Calculated properties

We ran DD-r²SCANH on wurtzite BeSe and found that its computed Eg^dir is 5.594 eV. When BeSe (zincblende, F-43m) is measured, the smallest direct gap is 5.5 eV (direct gap at zone centre).
We ran GW (G0W0@PBE) on cubic BP (ε_biax = -3.6% in the (111) plane) and found that its computed Eg^dir is 3.601 eV. When BP (F-43m) is measured, the smallest direct gap is 4.25 eV (film, photo- and electroreflectance).
When Sc2S3 (space group Pbcn) is calculated with DFT (r2SCAN), the computed Eg^dir is 1.767 eV. In the lab, Sc2S3 (Fddd) shows a band gap of 2.8 eV.
We ran r²SCANh on LaLuCu2O2Se2 (space group P4mm) (-2% biaxial strain in the (100) plane) and found that its computed Eg^dir is 2.148 eV.
When tetragonal In4C2SSe (space group I-4) is calculated with HSE12s, the computed Eg^dir is 1.365 eV and the direction-averaged hole mass mh (harmonic mean) is 0.232 mₑ.
We ran hybrid DFT (HSE06) on monoclinic Ga2S3 (-1.5% axial strain along [010] at fixed cross-section) and found that its computed Eg^dir is 2.941 eV, its strain energy Es is 0.972 meV atom⁻¹ and its uniaxial stress σ (positive in tension) is -0.939 GPa. In experiments on unstrained Ga2S3 (monoclinic, Cc), the band gap is 3.05 eV (single crystal, 300 K, thermoreflectance).
We ran hybrid DFT (HSE06) on LN-type SnZnO3 (+2.25% [0001] uniaxial strain) and found that its computed Eg^dir is 3.007 eV. Experiment gives unstrained SnZnO3 (R3c) a band gap of 3.4 eV.
When YSeF (space group P63mc) is calculated with DFT (PBEsol), the computed Eg^dir is 2.629 eV.
We ran r²SCANh on CsTlTiCl5Br (space group Imm2) and found that its computed Eg^dir is 2.901 eV.
We ran hybrid DFT (HSE06) on rhombohedral Zn2Cd2Be3Te7 (space group R3m) and found that its computed Eg^dir is 2.192 eV.
We ran HISS+SOC on trigonal Mg2Cd2SeTe3 (space group P3m1) and found that its computed Eg^dir is 2.057 eV.
When rhombohedral Zn2HgMgS4 (space group R3m) (ε_biax = +2.4% in the (0001) plane) is calculated with hybrid DFT (HSE06), the computed Eg^dir is 1.919 eV, the strain energy Es is 9.156 meV atom⁻¹ and the mean in-plane stress σ∥ (positive = tensile) is 2.704 GPa.
When trigonal BaGe2Te3 (space group P-3m1) is calculated with hybrid DFT (HSE06), the computed Eg^dir is 1.597 eV.
We ran DFT (PBEsol) on monoclinic AlNbO4 (space group C2/m) (-1% biaxial strain in the (001) plane) and found that its computed Eg^dir is 3.844 eV.
We ran DFT (r2SCAN) on BeZn3Te4 (space group I-42m) and found that its computed Eg^dir is 2.308 eV.
When Zn3CdBi2P2N8 (space group P1) is calculated with vdW-DF-cx, the computed Eg^dir is 1.645 eV.
When orthorhombic Hf2BiNaO6 (space group Imm2) (-1% [001] uniaxial strain) is calculated with HISS+SOC, the computed Eg^dir is 4.676 eV, the strain energy Es is 0.788 meV atom⁻¹ and the uniaxial stress σ (positive in tension) is -1.825 GPa.
When cubic SnRhZrLi (space group F-43m) (ε_biax = -0.75% in the (001) plane) is calculated with MVS, the computed Eg^dir is 1.958 eV.
When trigonal W2HfO8 (space group P-3m1) is calculated with DFT-LDA (remark: doubtful: it relaxed to a cell whose proportions differ from the given one's by over 8%), the computed Eg^dir is 3.640 eV.
When tetragonal SnZnP2 (space group P-4m2) is calculated with MGGAC, the computed Eg^dir is 1.613 eV. In experiments on SnZnP2 (chalcopyrite, I-42d), the band gap is 1.6 eV (direct, approximate value).
We ran rev-vdW-DF2 on Sn2Pb2S2TeSe (space group Pm) and found that its computed Eg^dir is 0.743 eV.
When orthorhombic BrCl (space group Cmcm) (+1% (100) biaxial strain, out-of-plane dimension fixed) is calculated with TASK, the computed Eg^dir is 2.536 eV.
We ran DFT (r2SCAN) on monoclinic TaRbSCl4 (space group C2) (ε_biax = -2% in the (010) plane) and found that its computed Eg^dir is 2.976 eV.
When rhombohedral TaLi7O6 (space group R3) (-2.4% [0001] uniaxial strain) is calculated with QSGW, the computed Eg^dir is 8.405 eV.